First-principles data

wolframite-type MoMnO₄ / r²SCAN+U, with HSE06's ε∞ / total (electronic + ionic) dielectric constant 16.8 [lab value: MoMnO4 (C2/m): static permittivity 8.5 (ceramic, microwave frequency)]
MgCdZn2S4 (space group Pc) / r²SCANh / total (electronic + ionic) dielectric constant 7.8
BeGeP₂ (space group I4̄2d) / DFT-r2SCAN / total (electronic + ionic) dielectric constant 10.7
Na8Si7O18 (space group R-3m) / DFT-r2SCAN / total (electronic + ionic) dielectric constant 7.8
HfOS (space group P2₁3) / r²SCANh / total (electronic + ionic) dielectric constant 14.9
Fe₅P₄O₁₆ (space group P1̄) / r²SCAN+U, with HSE06's ε∞ / total (electronic + ionic) dielectric constant 8.6
SnBeCu₂S₄ (space group I4̄2m) / r²SCAN+rVV10 / total (electronic + ionic) dielectric constant 11.2
BaMgF4 (space group Cmc21) / r²SCAN+rVV10 / total (electronic + ionic) dielectric constant 10.0 [lab value: BaMgF4 (Cmc21): static permittivity 10 (film)]
TaO₅P (space group Pnma) / DFT-HSE06 / total (electronic + ionic) dielectric constant 15.4
Gd₃SbO₇ (space group Cmcm) / r²SCAN, with HSE06's ε∞ / total (electronic + ionic) dielectric constant 27.8
Ga₂Mg₂SrN₄ (space group P4/m) / DFT-r2SCAN / total (electronic + ionic) dielectric constant 17.9
SiSe (space group Cmcm) / B3LYP / total (electronic + ionic) dielectric constant 5.2
Ca2GeO4 (space group Pnma) / DFT-r2SCAN / total (electronic + ionic) dielectric constant 7.8
Al₅Sb₃Te₃ (space group Cm) / DFT-r2SCAN / total (electronic + ionic) dielectric constant 10.8
Mo₂ZrO₈ (space group Pmn2₁) / r²SCANh / total (electronic + ionic) dielectric constant 11.5
Cd2Sb2O7 (space group Fd-3m) / DFT-r2SCAN / total (electronic + ionic) dielectric constant 13.3
CdCu₂GeSe₂S₂ (space group C2) / DFT-r2SCAN / total (electronic + ionic) dielectric constant 12.5
BaGa2Sb2O7 (space group R32) / DFT-HSE06 / total (electronic + ionic) dielectric constant 13.4
CdSiN₂ (space group I4̄2d) / DFT-r2SCAN / total (electronic + ionic) dielectric constant 11.0
Na₂ErCO₇P (space group P2₁/m) / PBE0 / total (electronic + ionic) dielectric constant 6.9
Ti₃GeO₈ (space group P2/m) / r²SCANh / total (electronic + ionic) dielectric constant 98.8
PbSr₂O₄ (space group Pbam) / DFT-r2SCAN / total (electronic + ionic) dielectric constant 13.6
Hf₂Ba₃O₇ (space group I4/mmm) / DFT-r2SCAN / total (electronic + ionic) dielectric constant 30.0
Mn₃TeO₆ (space group R3̄) / r²SCAN+U, with HSE06's ε∞ / total (electronic + ionic) dielectric constant 11.6
forsterite (Mg₂SiO₄) (space group Pnma) / r²SCAN+U / total (electronic + ionic) dielectric constant 6.9 [lab value: static permittivity 6.2 (forsterite, at 1 MHz)]
Na7BiO6 (space group R3) / r²SCANh / total (electronic + ionic) dielectric constant 8.4
DyO(NO3) (space group Pcca) / r²SCANh / total (electronic + ionic) dielectric constant 8.8
TiMgBa₂O₅ (space group Ima2) / r²SCAN+U / total (electronic + ionic) dielectric constant 17.5
ZrBa₄O₆ (space group R3̄c) / r²SCAN0 / total (electronic + ionic) dielectric constant 23.5
Ta₂NiO₆ (space group P4₂/mnm) / r²SCAN+U, with HSE06's ε∞ / total (electronic + ionic) dielectric constant 29.6 [lab value: static permittivity 25 (ceramic, microwave frequency)]
Mg3Ta2O8 (space group I41/a) / DFT-r2SCAN / total (electronic + ionic) dielectric constant 27.1
zinc-blende GaP (space group F-43m) / HSEsol / total (electronic + ionic) dielectric constant 10.9 [lab value: static permittivity 11.11]